Simulation summary

| crystal | symmetry | theory | result | lab value |
|---|---|---|---|---|
| C$_{32}$H$_{24}$N$_{2}$O$_{14}$Rh$_{2}$ | P-1 | r2SCAN+rVV10 | gap slope with pressure -89.2 meV/GPa; calculated gap slope with log volume 0.91 eV; calculated least direct gap slope with log volume 0.91 eV; log moment slope with log volume 0.00; hydrostatic bulk modulus 10.2 GPa | - |
| Mn1 O8 Ru1 Sr4 | Cmmm | r2SCAN+U | gap slope with pressure -53.8 meV/GPa; calculated gap slope with log volume 6.80 eV; calculated least direct gap slope with log volume 6.80 eV; log moment slope with log volume 0.36; hydrostatic bulk modulus 126 GPa | - |
| O5 Ru1 S1 | C2/c | DFT (r2SCAN) | gap slope with pressure 1.1 meV/GPa; calculated gap slope with log volume -0.07 eV; calculated least direct gap slope with log volume 0.36 eV; log moment slope with log volume 0.34; hydrostatic bulk modulus 64.9 GPa | - |
| FePtSb6 | C2/m | r2SCAN+rVV10 | gap slope with pressure 39.5 meV/GPa; calculated gap slope with log volume -3.88 eV; calculated least direct gap slope with log volume -3.88 eV; hydrostatic bulk modulus 98.2 GPa | - |
| barium gallate | Ama2 | DFT (r2SCAN) | gap slope with pressure 24.4 meV/GPa; calculated gap slope with log volume -1.97 eV; calculated least direct gap slope with log volume -1.97 eV; hydrostatic bulk modulus 80.8 GPa | - |
| Cr4WF12 | I4/mmm | r2SCAN+U | gap slope with pressure -34.2 meV/GPa; calculated gap slope with log volume 2.09 eV; calculated least direct gap slope with log volume 2.03 eV; log moment slope with log volume 0.02; hydrostatic bulk modulus 61.2 GPa | - |
| CuIrF6 | P-1 | DFT (r2SCAN) | gap slope with pressure -48.2 meV/GPa; calculated gap slope with log volume 1.81 eV; calculated least direct gap slope with log volume 1.22 eV; log moment slope with log volume 0.00; hydrostatic bulk modulus 37.6 GPa | - |
| AgCoF4 | Cmmm | r2SCAN+U | gap slope with pressure -79.3 meV/GPa; calculated gap slope with log volume 5.39 eV; calculated least direct gap slope with log volume 5.34 eV; log moment slope with log volume 0.08; hydrostatic bulk modulus 68.0 GPa | - |
| magnesium cyanamide | R-3m | DFT (r2SCAN) | gap slope with pressure -17.5 meV/GPa; calculated gap slope with log volume 1.69 eV; calculated least direct gap slope with log volume -3.50 eV; hydrostatic bulk modulus 96.4 GPa | - |
| chekhovichite (Bi$_{2}$Te$_{2}$O$_{5}$(TeO$_{3}$)$_{2}$) | - | DFT (r2SCAN) | gap slope with pressure 6.0 meV/GPa; calculated gap slope with log volume -0.24 eV; calculated least direct gap slope with log volume 0.22 eV; hydrostatic bulk modulus 39.9 GPa | - |
| CaFe2O4 | Cmcm | r2SCAN+U | gap slope with pressure -6.3 meV/GPa; calculated gap slope with log volume 1.13 eV; calculated least direct gap slope with log volume 0.97 eV; log moment slope with log volume 0.10; hydrostatic bulk modulus 178 GPa | CaFe2O4 (Pnma): bulk modulus = 181 GPa (synchrotron powder diffraction in a diamond anvil cell) |
| BaScF5 | C2/c | DFT (r2SCAN) | gap slope with pressure 41.5 meV/GPa; calculated gap slope with log volume -3.57 eV; calculated least direct gap slope with log volume -2.26 eV; hydrostatic bulk modulus 85.9 GPa | - |
| B1 Ge1 Li1 O4 | I-4 | DFT (r2SCAN) | gap slope with pressure 42.1 meV/GPa; calculated gap slope with log volume -4.11 eV; calculated least direct gap slope with log volume -2.99 eV; hydrostatic bulk modulus 97.7 GPa | - |
| double perovskite barium calcium tungstate | Fm-3m | DFT (r2SCAN) | gap slope with pressure 13.0 meV/GPa; calculated gap slope with log volume -1.62 eV; calculated least direct gap slope with log volume -1.67 eV; hydrostatic bulk modulus 125 GPa | - |
| Cu2 I3 Rb1 | Cmcm | r2SCAN+rVV10 | gap slope with pressure 140 meV/GPa; calculated gap slope with log volume -2.26 eV; calculated least direct gap slope with log volume -2.26 eV; hydrostatic bulk modulus 16.1 GPa | - |
| MgHgS2 | I-42d | DFT (r2SCAN) | gap slope with pressure 50.0 meV/GPa; calculated gap slope with log volume -2.95 eV; calculated least direct gap slope with log volume -2.95 eV; hydrostatic bulk modulus 58.9 GPa | - |